We ran r²SCAN on Mg2 O3 Ti1 (P31m) and found that its maximum local magnetic moment is 0.98 μ_B, its spontaneous magnetization is 0.00 T and its energy of the lowest non-ferromagnetic order relative to the ferromagnetic state is -34 meV per magnetic atom. When zinc metatitanate (R3̄) (temperature: 300) is calculated with Boltzmann equation in PET-MAD, on a structure that the potential relaxed and DFT didn't, the relative coherence contribution to the lattice thermal conductivity at 300 K (BTE, machine-learned potential) is 9.94 %, the relative contribution of four-phonon processes to the scattering of heat-carrying modes at 300 K, from the Boltzmann transport equation with a machine-learned potential is 13.4 %, the phonon mean free path at 50% cumulative lattice thermal conductivity at 300 K (BTE, machine-learning potential) is 26.7 nm, the a-axis lattice thermal conductivity at 300 K (BTE, machine-learned potential) is 5.99 W m-1 K-1, the κ_ph,b (300 K, MLIP + BTE) is 5.99 W m-1 K-1 and the lattice thermal conductivity κ_L in the c direction at 300 K from the phonon BTE with a machine learning interatomic potential is 5.42 W m-1 K-1. When As3 In5 S3 (Pmm2) is calculated with perturbation theory (r2SCAN), the high-frequency dielectric constant used as input to AMSET is 8.1. When B1 Y1 (P6₃/mmc) (spin-orbit: if heavy) is calculated with anisotropic Eliashberg theory in r2SCAN, the anisotropic Migdal–Eliashberg critical temperature T_c (r²SCAN, SOC-corrected where applicable) is 6.0 K. We ran DD-r2SCANH with spin-orbit coupling on In1 S2 Y1 (R3̄m) and found that its calculated VBM–CBM gap is 1.79 eV. When Ca3N2 (Ia-3) is calculated with HSE06, the calculated smallest direct band-gap energy E_g,dir is 2.09 eV. In experiments on it, the band gap is 1.55 eV (α, anti-bixbyite). When Ba7 O21 Sb3 Sn4(0001) (R3̄m) is calculated with r2SCAN+rVV10, the surface energy per unit area is 0.63 J/m². We ran HSE06 on LiMg3Be7BN8 (P3m1) and found that its formation energy from the elements is -1.08 eV/atom. When dicobalt phosphide(001) (Pnma) is calculated with r²SCAN, the vacuum work function is 4.74 eV. When Ba1 In1 K1 O6 W1 (F4̄3m) is calculated with r²SCAN, the theoretical density is 6.95 g/cc, the energy above the lowest-energy combination of other phases is 2 meV per atom and the E_coh is 5.49 eV/atom. When ordered Ta₀.₅Nb₀.₅Zn₂Ga (P4/mmm) is calculated with r²SCAN, the theoretical density is 9.40 g/cc, the energy above the lowest-energy combination of other phases is 1 meV per atom, the E_coh is 3.49 eV/atom and the electronic DOS g(E_F) is 0.19 per eV per atom. When Ba1 Pd4 Sb3(041) (Cmcm) is calculated with r²SCAN, the vacuum work function is 4.02 eV. When F5 Hg2 Po1 (P4₁2₁2) is calculated with r²SCAN, the reflectance contrast between polarisations at 633 nm is 65 points. We ran r2SCAN+U on Ba1 Co1 O6 Te1 (P312) and found that its maximum local magnetic moment is 0.96 μ_B, its spontaneous magnetization is 0.00 T and its energy of the lowest non-ferromagnetic order relative to the ferromagnetic state is -1 meV per magnetic atom. When perovskite calcium stannate is calculated with an optimally tuned hybrid with spin-orbit coupling, the calculated VBM–CBM gap is 5.05 eV. In the lab, it shows a band gap of 4.6 eV (powder, diffuse reflectance). When Sc3Cu3Sb4 (I-43d) is calculated with r²SCAN, the theoretical density is 6.75 g/cc, the energy above the lowest-energy combination of other phases is 50 meV per atom and the E_coh is 4.02 eV/atom. We ran r2SCAN+rVV10 on Na1 Nb1 O2 (P6₃/mmc) and found that its formation energy from the elements is -2.52 eV/atom. When Ge1 Mg2 S4 (Imma) is calculated with r2SCAN+rVV10, the energy separation to the next conduction band at the CBM is 0.14 eV, the smallest energy separation to the next band among states near the valence band maximum is 0.05 eV, the hole effective mass in the lightest direction is 0.46 m0, the effective hole mass m_h* along the direction of largest mass is 10.31 m0, the energy separation between the VBM and the opposite-spin valence band edge is 0.00 eV and the separation ΔE between the top valence band and the next lower band at the hole band edge is 0.33 eV. When Gd6 O12 W1 (R3̄) is calculated with Boltzmann equation in r2SCAN (remark: without scattering by spins), the lattice thermal conductivity anisotropy ratio κ_max/κ_min at 300 K (BTE, r2SCAN) is 1.31, the lattice thermal conductivity along the least conductive direction at 300 K (BTE, r2SCAN) is 3.64 W m-1 K-1 and the lattice thermal conductivity (κ_xx + κ_yy + κ_zz)/3 at 300 K in r2SCAN is 4 W m-1 K-1. When normal spinel magnesium gallate is calculated with HSE06, the calculated smallest direct band-gap energy E_g,dir is 5.14 eV. When O5 Sn1 Ti2 (Cmcm) is calculated with r²SCAN, the theoretical density is 5.08 g/cc, the energy above the lowest-energy combination of other phases is 129 meV per atom and the E_coh is 6.07 eV/atom. We ran HSE06 on Bi2 S2 Te1 (R3̄m) and found that its calculated smallest direct band-gap energy E_g,dir is 1.41 eV. We ran r²SCAN on Ir2 Sn3(101̄0) (P3̄m1) and found that its vacuum work function is 4.43 eV. We ran r2SCAN, from the Fermi surface on Nb6 Se8 Sn1 (P3̄) and found that its average plasma frequency ω_p is 1.88 eV.